Compound & Symmetry & System & Method & Remark & Result & lab value \\
\hline
AlN & P6$_{3}$/mmc, no. 194 & started as NiAs type & GGA-PBEsol & - & transverse acoustic velocity v$_{T}$ in polycrystalline form 6.804 km s⁻¹; elastic-constant Debye temperature T$_{D}$ 1093 K & AlN (P63mc): transverse speed of sound = 6.27 km/s (ceramic, hot pressed, 1% porosity), Debye temperature = 1150 K (298 K) \\
alpha-TiNBr & Pmmn & +1.5% biaxial strain in the (001) plane & r2SCAN+rVV10 & without LO-TO splitting & ω$_{max}$(Γ) 628 1/cm & - \\
Y$_{2}$PtZn & P4/mmm, no. 123 & +0.5% biaxial strain in the (001) plane & SevenNet-l3i5 (machine-learned potential) & - & strain energy 0.325 meV atom⁻¹; average in-plane normal stress (+ tensile, − compressive) 0.466 GPa & - \\
face-centered cubic Ag & - & at 6 GPa & PBE+D3(BJ) & - & average volume per atom 16.1 Å³ per atom & Ag (Fm-3m) at ambient pressure: volume = 17.05 Å³/atom (293 K, diffraction) \\
Zr9Cr4Fe & P63/mmc & - & GGA-PBE & - & maximum atom-resolved spin moment 0.880 μ_B & - \\
MgZn$_{7}$O$_{8}$ & C2/m, no. 12 & -1% biaxial strain in the (001) plane & rigid-ion Morse (force field) & - & average volume per atom 9.0 Å³ per atom & - \\
Rb4CuAsBr3 & P-6m2 & - & PET-OMat-S (machine-learned potential) & - & modulus of rigidity (Hill average) 3.48 GPa; Young's modulus E in the Hill approximation 9.52 GPa; elastic constant C$_{11}$ 13.23 GPa; elastic constant C$_{12}$ 9.77 GPa; elastic constant C$_{13}$ 3.57 GPa; elastic constant C$_{33}$ 61.91 GPa & - \\
CuIn$_{2}$ & Fm$\bar{3}$m, no. 225 & - & LAK & - & calculated band gap 0.00 eV & - \\
In$_{2}$Ga$_{2}$AlN$_{5}$ & R3m, no. 160 & - & SevenNet-0 (machine-learned potential) & - & E$_{f}$ -0.11 eV atom⁻¹ & - \\
W$_{3}$VS$_{8}$ & Pmm2, no. 25 & - & LDA & doubtful: it includes the strain energy of another functional's geometry & E$_{f}$ -1.02 eV atom⁻¹ & - \\
Cd$_{2}$Co$_{3}$O$_{5}$ & I$\bar{4}$m2, no. 119 & - & GGA-PBEsol & - & average volume per atom 12.8 Å³ per atom & - \\
Pt$_{3}$TeS$_{2}$Se$_{3}$ & - & free-standing 2D crystal, +2% biaxial strain in its plane & PBE0@PBE & - & EA 4.01 eV & - \\
tetragonal As8 Er3 Fe8 Sm1 & #123 & - & GGA-PBE & - & average volume per atom 15.8 Å³ per atom & - \\
Ag$_{2}$Al$_{3}$ & P$\bar{3}$m1, no. 164 & - & r²SCAN & - & electronic DOS in a window of about ±0.2 eV centered on the Fermi energy 0.274 states/eV per atom & - \\
ScBiAl2O6 & R3 & +0.8% uniaxial strain along [0001] & MACE-MPA-0 (machine-learned potential) & - & strain energy 0.410 meV atom⁻¹; tension-positive uniaxial stress 1.519 GPa & - \\
CuPt-ordered In$_{2}$AsSb & - & -0.75% biaxial strain in the (10-10) plane & GGA-PBEsol & - & calculated band gap 0.00 eV & InAs0.50Sb0.50 (alloy, zinc blende, F-43m): band gap = 0.11 eV (film, 5 K, magneto-infrared transmission) \\
cubic Bi1 I6 In1 K2 & #225 & - & GGA-PBE & doubtful: it includes the strain energy of another functional's geometry & E$_{f}$ -0.94 eV atom⁻¹ & - \\
LiCu$_{3}$O$_{2}$ & R$\bar{3}$m, no. 166 & - & GW (G₀W₀@LDA) & - & calculated band gap 2.20 eV & - \\
K2TaNbO6 & Fm-3m & - & GGA-PBEsol & - & ν$_{VRH}$ 0.240; polycrystalline longitudinal sound velocity 7.858 km s⁻¹; transverse acoustic velocity v$_{T}$ in polycrystalline form 4.596 km s⁻¹; elastic-constant Debye temperature T$_{D}$ 650.5 K & - \\
LiBiHf$_{2}$O$_{6}$ & R3, no. 146 & - & MACE-MPA-0 (machine-learned potential) & - & lowest zone-center optical phonon frequency (negative if imaginary) 61.33 1/cm & - \\
Cu$_{2}$GaVSe$_{4}$ & I$\bar{4}$, no. 82 & - & PBE+U & - & maximum atom-resolved spin moment 1.931 μ_B & - \\
β-Si$_{3}$N$_{4}$ & - & +2.25% uniaxial strain along [0001], other dimensions held & PET-OMAD-S+D3(BJ) (machine-learned potential) & - & strain energy 8.150 meV atom⁻¹; tension-positive uniaxial stress 10.86 GPa & - \\
hexagonal WO3 & P6/mmm & +1.6% uniaxial strain along [0001] & GGA-PBEsol & - & strain energy 6.451 meV atom⁻¹; tension-positive uniaxial stress 8.710 GPa & - \\
GaN & - & free-standing 2D crystal & GGA-PBE & - & EA 3.18 eV & - \\